In experiments on unstrained BaSe3 (P-421m), the smallest direct gap is 1.7 eV (powder, optical absorption edge). According to GGA-PBEsol, BaSe3 (P-42_1m) (uniaxial strain ∥ [100]: +3%, transverse dimensions constant) has a calculated smallest direct gap of 0.927 eV.

According to PBE+D3(BJ), Cl4Zr (P2/c) (shear strain of +0.75% between the [010] and [001] directions) has an energy relative to the unstrained cell of 0.049 meV/atom and a shear stress of 0.073 GPa.

According to PBE+D3(BJ), ordered WSe0.75Te1.25 (Pm) (+1.5% isotropic strain within the (001) plane) has a density of states within about 0.4 eV of the Fermi level of 0.282 states/eV per atom, an energy relative to the unstrained cell of 5.974 meV/atom and a mean in-plane stress, positive in tension of 2.831 GPa.

At the PBE+D3(BJ) level, MoReS3Se (P3m1) (+1.5% isotropic strain within the (0001) plane) shows a density of states within about 0.2 eV of the Fermi level of 0.480 states/eV per atom, an energy relative to the unstrained cell of 4.180 meV/atom and a mean in-plane stress, positive in tension of 2.598 GPa.

According to GGA-PBEsol, Ag3AuCu2Sn2 (Pm) (+3% biaxial strain in the (010) plane) has a density of states within about 0.2 eV of the Fermi level of 0.265 states/eV per atom and a mean in-plane stress, positive in tension of 2.347 GPa.

At the GGA-PBE level, InNb2O8Sc (P2) (shear strain of +1.5% between the [001] and [010] directions) (remark: doubtful) shows a hole mass (harmonic mean over directions) of 2.496 m_e.

According to MACE-MPA-0 (machine-learned potential), MoO9W2 (Cmmm) (uniaxial strain ε = +0.75% along [001]) has a volume of 15.7 Å³ per atom.

At the SevenNet-0+D3(BJ) (machine-learned potential) level, BiSbTe3 (R3m) shows a volume of 32.4 Å³ per atom.

According to SCAN, SnHf3O8 (P3m1) (+1.5% biaxial strain in the (0001) plane) has a calculated band gap of 4.40 eV.

At the GGA-PBEsol level, Fe5Mn3 (Cmm2) (pressure: 3 GPa) shows a density of states within about 0.2 eV of the Fermi level of 1.291 states/eV per atom, a spin polarisation near the Fermi level of 43.08 % and a largest spin moment on one atom of 2.139 μB.

According to GW (G0W0 from PBE), CdN2RbSc (P-4m2) (constrained to the RbMgScN2 lattice) has a calculated band gap of 1.12 eV.

According to PET-OMAD-S (machine-learned potential), GeHf3O8 (P-43m) has a volume of 10.5 Å³ per atom.

At the PET-OMat-S (machine-learned potential) level, C2CrMoS2 (P2/m) shows a shear modulus (Hill average) of 81.63 GPa, a Young's modulus (Hill average) of 201.3 GPa, a Poisson's ratio (Hill average) of 0.233, a longitudinal speed of sound in a polycrystal of 6.942 km/s, a transverse speed of sound in a polycrystal of 4.096 km/s and an elastic Debye temperature of 568.5 K.

According to GGA-PBE, BiPO5 (Cc) (remark: without LO-TO splitting) has a highest zone-center phonon of 1167 cm⁻¹.

According to GGA-PBEsol, Pb2HfTiO6 (Pmm2) (remark: doubtful) has an electron effective mass of 1.04 electron masses.

At the PBE+D3(BJ) level, Cd5S6Zn (R3) (-3% isotropic strain within the (0001) plane) shows an electron effective mass of 0.14 electron masses.

Measurements on Mn (α (A12), I-43m) find an ordered moment of 0.5 μB (for Mn, 24g2 site). According to GGA-PBE, Mn (Im-3m) (remark: not the ground state) has an elastic constant C12 of 235.7 GPa, an elastic constant C44 of 138.3 GPa and a largest spin moment on one atom of 0.883 μB.

In experiments on CrP (Pnma), the density is 5.49 g/cm³ (theoretical density). According to GGA-PBEsol, CrP (I4/mmm) has a density of 5.056 g/cm³, a mean distance to the nearest neighbour of 2.384 Å, a lattice constant a of 3.371 Å, a lattice constant c of 4.795 Å and a mean distance from the P site to its 6 nearest neighbours of 2.388 Å.

According to RPBE, a sheet of ZnAl2Te4 (remark: doubtful) has a work function of 3.49 eV.

According to MACE-MPA-0 (machine-learned potential), AgAlCd2S4 (Pmn2_1) has a volume of 24.1 Å³ per atom.

At the SevenNet-0 (machine-learned potential) level, FH2La (P6/mmm) (uniaxial strain ε = +1.6% along [11-20]) shows an energy relative to the unstrained cell of 1.351 meV/atom and a uniaxial stress, positive in tension of 1.556 GPa.

According to vdW-DF2, Ag2GeNi (P3m1) (pressure: 5 GPa) (remark: doubtful: the k-mesh, or the interpolation on it, may be too coarse) has a density of states within about 0.2 eV of the Fermi level of 0.398 states/eV per atom and a mean Fermi velocity of 5.957 10⁵ m/s.

According to HSE06 hybrid DFT, ordered K1.5Na0.5TeO3 (P-3) (-2.4% isotropic strain within the (0001) plane) has a calculated smallest direct gap of 5.050 eV.

According to rigid-ion Morse (force field), ordered Sr0.5Ba0.5O (R-3m) (pressure: 4 GPa) has a bulk modulus of 85 GPa.

At the TPSS level, Li2SnMoO6 (R-3) (remark: doubtful: it includes the strain energy of another functional's geometry) shows a formation energy of -1.92 eV per atom.

According to r2SCAN meta-GGA, YErFe2O6 (Pmc21) (remark: 4f levels left out) has a calculated gap between filled and empty bands at the mesh's k-points, which can be wider than the band gap (0 if under 0.1 eV) of 1.75 eV.

According to DFT-LDA, Pb2S2TeZn (I4mm) (pressure: 3 GPa) has a volume of 25.5 Å³ per atom.

At the GGA-PBE level, Cl3CsTl (Fm-3m) (uniaxial strain ∥ [111]: +2%, transverse dimensions constant) shows an electron effective mass of 0.32 electron masses.

Measurements on Si0.5Ge0.5 (diamond-type random alloy, Fd-3m) find a highest zone-centre phonon of 490 cm⁻¹ (film, 300 K, Raman scattering). At the optB88-vdW level, ordered Si0.5Ge0.5 (P3m1) (remark: without LO-TO splitting) shows a highest zone-center phonon of 466 cm⁻¹.

At the GGA-PBEsol level, a two-dimensional crystal of ordered In0.5Ga0.5Se0.5Te0.5 (remark: doubtful) shows an electron affinity of 3.73 eV.

According to GGA-PBEsol, CsMoIn2F6 (Fm-3m) has a magnetic moment of 0.30 μB per atom.

At the GGA-PBE level, AlInO3 (R3c) shows a hole mass (harmonic mean over directions) of 2.676 m_e.